Calculated properties

| formula | space group | case | functional | remark | result | observed |
|---|---|---|---|---|---|---|
| V3SiC | Pnma | - | PET-OMAD-S (machine-learned potential) | - | E_form -0.67 eV atom⁻¹ | - |
| NbWTi2O8 | Cmm2 | neutral O-site vacancy (site 1 of 4), cell size N_atoms = 24 | HSE06 hybrid DFT | - | electronic DOS in a window of about ±0.4 eV centered on the Fermi energy 0.089 states/eV per atom | - |
| SnSi6C4Ge3 | P1 | In substituting for Si (site 1 of 6), 1 in 18 | HSE06 hybrid DFT | - | electronic DOS in a window of about ±0.4 eV centered on the Fermi energy 0.080 states/eV per atom | - |
| Br4I3Cl | Imm2 | - | HSE06+D3(BJ) | doubtful: it includes the strain energy of another functional's geometry | formation energy referenced to the Cmcm phases of BrCl and BrI -8.945 meV atom⁻¹ | - |
| Y2RhSi2 | C2/m | neutral Y-on-Rh antisite, cell size N_atoms = 30 | TM | - | electronic DOS in a window of about ±0.4 eV centered on the Fermi energy 0.639 states/eV per atom | - |
| SrHSBr (11-20) | P63mc | 4.7 Å thick layer | HSE06 hybrid DFT | doubtful: it includes the strain energy of another functional's geometry | surface energy γ 0.25 J/m² | - |
| NaBiHf2O6 | C2/m | neutral Na-on-Hf antisite, 30-atom cell | r2SCAN meta-GGA | - | average nearest-neighbor outward relaxation at the defect site 0.242 Å; greatest distance moved by any host atom 1.661 Å | - |
| Cu3Nb2O8 (001) | P-1 | 5.8 Å thick layer | r²SCAN+D3(BJ) | not the ground state; doubtful: it includes the strain energy of another functional's geometry | surface energy γ 1.02 J/m² | - |
| CuPdCo8Ni | Cm | - | DFT (PBEsol) | - | volume per atom 10.9 Å³ per atom | - |
| CdSnPAs | I212121 | - | DFT (PBEsol) | - | modulus of rigidity (Hill average) 26.58 GPa; Hill Young's modulus E_H 69.36 GPa; ν_VRH 0.305; longitudinal sound velocity v_l (polycrystalline) 4.230 km s⁻¹; speed of sound (shear waves, polycrystal) 2.241 km s⁻¹; Debye temperature (elastic) 250.3 K | - |
| thortveitite-type Sc2Ge2O7 | C2/m | Mn substituting for Ge, 1 in 6 | PBEsol+U | - | cell spin magnetic moment 3 μB; largest local magnetic moment (spin contribution) 2.857 μB | - |
| Rh2CoAl3 | P4/mmm | - | HSE06 hybrid DFT | doubtful: it includes the strain energy of another functional's geometry | E_form -1.09 eV atom⁻¹ | - |
| BaCoAuP | P4/nmm | - | DFT-LDA | doubtful: it includes the strain energy of another functional's geometry | E_form -0.81 eV atom⁻¹ | - |
| Sc5Al3 | C2/m | Ga substituting for Al (next to 12 Sc), 1 in 12 | HSE06 hybrid DFT | - | electronic DOS in a window of about ±0.4 eV centered on the Fermi energy 0.646 states/eV per atom | - |
| Y2GaSnGe | P21/m | neutral Ga-site vacancy, cell size N_atoms = 30 | HISS | - | electronic DOS in a window of about ±0.4 eV centered on the Fermi energy 0.383 states/eV per atom | - |
| Bi3SbO2S4 | Cm | - | MACE-MPA-0 (machine-learned potential) | doubtful: it relaxed to a cell whose proportions differ from the given one's by over 8% | volume per atom 23.6 Å³ per atom | - |
| ordered Ga0.5Al1.5BP3 | C2 | C atom occupying a P lattice site (next to 2 Al and 2 B), substitution level 1/18 | HSE06 hybrid DFT | doubtful: it includes the strain energy of another functional's geometry | ΔE_sub 2.87 eV | - |
| Ag3ZnIn8 (111) | Pm-3m | 3.8 Å thick layer | r²SCAN+D4 | - | computed band gap 0.00 eV | - |
| PtCoO2 | R-3m | Ge atom occupying a Co lattice site, substitution level 1/7 | TPSS | - | electronic DOS in a window of about ±0.4 eV centered on the Fermi energy 0.396 states/eV per atom | - |
| Pd2Te3 (10-11) | R-3c | 11.5 Å thick layer | DFT (PBEsol) | - | average nearest-neighbor distance ⟨d_NN⟩ 2.612 Å; slab thickness between the outermost nuclei 9.823 Å; shortest interatomic distance 2.569 Å | - |
| CrIr2 | Cmcm | - | DFT (PBEsol) | - | Debye temperature (elastic) 471.9 K | - |
| NbMo (110) | Pm-3m | 11.3 Å thick layer | DFT (PBEsol) | - | electronic DOS in a window of about ±0.2 eV centered on the Fermi energy 0.833 states/eV per atom | - |
| ordered RbCl0.2I0.8 | Immm | - | DFT (PBEsol) | - | computed band gap 3.78 eV | - |
| Zr10Ga3Bi3 | P-62m | neutral Ga-on-Zr antisite (next to 3 Bi, 2 Ga and 10 Zr), cell size N_atoms = 32 | HSE06 hybrid DFT | - | electronic DOS in a window of about ±0.4 eV centered on the Fermi energy 0.491 states/eV per atom | - |
| PtCu3 (100) | I4/mmm | 5.6 Å thick layer | rev-vdW-DF2 | doubtful: it includes the strain energy of another functional's geometry | surface energy γ 1.98 J/m² | - |
| SrNi4Sn2 (101) | I4/mcm | 10.9 Å thick layer | HSE06 hybrid DFT | - | WF 3.58 eV | - |
| YPd2Si2 (100) | I4/mmm | 12.3 Å thick layer | DFT (PBEsol) | - | computed band gap 0.00 eV | bulk YPd2Si2 (I4/mmm): band gap 0 eV (a metal, no gap) |
| Y6MnSn2 | P-62m | - | optB88-vdW | - | electronic DOS in a window of about ±0.2 eV centered on the Fermi energy 1.016 states/eV per atom; largest local magnetic moment (spin contribution) 2.816 μB | - |
| AlB2As2Sb | P3m1 | - | r2SCAN meta-GGA | - | computed band gap 0.52 eV | - |
| FeNi7 | P4/mmm | neutral Ni-site vacancy (site 1 of 3), cell size N_atoms = 32 | r2SCAN meta-GGA | - | electronic DOS in a window of about ±0.4 eV centered on the Fermi energy 0.933 states/eV per atom; spin polarisation near the Fermi level -69.23 %; cell spin magnetic moment 31.3 μB; largest local magnetic moment (spin contribution) 3.200 μB | - |
| Co3Pt4Ni (100) | I4/mmm | 9.4 Å thick layer | DFT (PBEsol) | - | electronic DOS in a window of about ±0.2 eV centered on the Fermi energy 1.323 states/eV per atom; spin polarisation near the Fermi level -63.88 %; largest local magnetic moment (spin contribution) 2.071 μB | - |
| Sr2AuBi | - | (110) slab, t ≈ 8 Å, outermost Bi atoms replaced with As | HSE12s+SOC | - | electron affinity 2.67 eV | - |